First-principles data

MACE-MPA-0 (machine-learned potential) predicts that K₄CrPtF₁₂ [R-3m, rhombohedral] (+0.5% equibiaxial strain in (0001)) has a mean atomic volume of 17.7 Å³ per atom. DFT-LDA gives Ag₂ZnSnTe₄ [I-42m, tetragonal] (-3% uniaxial deformation along [001]) a calculated band gap of 0.00 eV. DFT-LDA gives PbSnO₃ [P4mm, tetragonal] a mean atomic volume of 13.2 Å³ per atom. Experimentally, PbSnO3 (Fd-3m) has a volume of 15.39 Å³/atom (diffraction). PBE+U predicts that CoSO4 [Pnma] has a lattice parameter a of 8.673 angstrom, a lattice parameter b of 6.788 angstrom and a unit cell dimension c of 4.816 angstrom. When it is measured, a = 8.624, b = 6.715, c = 4.744 Å (diffraction, on the paper's own axes). GGA-PBEsol gives SiGe₇ [P3m1, trigonal] (-1.5% uniaxial deformation along [0001]) a strain energy Es of 2.214 meV/atom and a uniaxial stress (tension positive) of -2.165 GPa. MACE-MPA-0 (machine-learned potential) gives Ta₂Si [I4/mcm, tetragonal] (-1% equibiaxial strain in (100)) a mean atomic volume of 16.0 Å³ per atom. r²SCAN predicts that GaBP₂ [P-4m2, tetragonal] (under an applied pressure of 1.5 GPa) has a mean atomic volume of 15.5 Å³ per atom. r2SCAN0 predicts that antifluorite Mg₂Sn (under an applied pressure of 8 GPa) has a calculated band gap of 1.15 eV. Measurements on Mg2Sn (antifluorite, Fm-3m) at ambient pressure find a band gap of 0.35 eV. GGA-PBE gives SnCSi₂O₈ [C2, monoclinic] (-1.5% equibiaxial strain in (010)) (remark: doubtful) a direction-averaged hole mass mh (harmonic mean) of 3.436 m_e. DFT-LDA gives Na₄OsN₂S [P4/mmm, tetragonal] a calculated band gap of 0.00 eV. GGA-PBEsol gives CsPbI₂Br perovskite [P4/mmm, tetragonal] an electron effective mass of 0.15 m_e. GGA-PBE predicts that LiCd [Pm-3m, cubic] has a mean atomic volume of 18.7 Å³ per atom. DFT-LDA predicts that CsCdF₃ [Pm-3m, cubic] (lattice parameters set to CsPbF₃ values) has a lowest zone-centre optic mode frequency (negative when imaginary) of 25.32 cm^-1. PBE0 gives LaTaO4 [P2/c] (-0.5% uniaxial strain along [001]) a calculated band gap of 6.28 eV. HSE06+D3(BJ) predicts that Ba₂TiZrO₆ [P4/mmm, tetragonal] (+2% uniaxial deformation along [100]) has a calculated minimum direct band gap of 3.767 eV. GGA-PBE predicts that Co₂HfSi₂ [I4/mmm, tetragonal] (-1.6% equibiaxial strain in (001)) has a DOS within ~0.2 eV of EF of 0.456 states/eV per atom, a strain energy Es of 7.690 meV/atom and a mean in-plane normal stress in the tension-positive convention of -5.976 GPa. SevenNet-0 (machine-learned potential) gives Cd₂SSe [P4/mmm, tetragonal] (remark: without LO-TO splitting) a maximum zone-center phonon frequency (no LO-TO splitting) of 167 cm^-1. PET-OMat-S (machine-learned potential) predicts that NaLiGe₂ [C2/c, monoclinic] has a lowest zone-centre optic mode frequency (negative when imaginary) of 10.87 cm^-1. PET-MAD-S 1.6 (machine-learned potential) predicts that In₄PAsSb₂ [R3m, rhombohedral] (remark: without LO-TO splitting) has a maximum zone-center phonon frequency (no LO-TO splitting) of 302 cm^-1. revTPSS predicts that MoO2Se [P4/mmm] (at 10 GPa) has a calculated band gap of 0.00 eV. PET-OMat-S (machine-learned potential) gives Ti₂Ni₂GeSi₃ [Pm, monoclinic] (+2% equibiaxial strain in (001)) a mean atomic volume of 14.4 Å³ per atom. PBE+D3(BJ) gives PbSnP2 [R3m] a ΔHf of 0.13 eV atom⁻¹. PET-OMAD-S (machine-learned potential) predicts that YIn₂GaN₄ [I4/mmm, tetragonal] has a bulk modulus B of 173 GPa. GFN1-xTB (tight binding) predicts that TiMoS4 [P-6m2] (+3% biaxial strain in the (0001) plane, other dimensions held) (remark: doubtful: it relaxed to a cell whose proportions differ from the given one's by over 8%) has a calculated minimum direct band gap of 0.433 eV.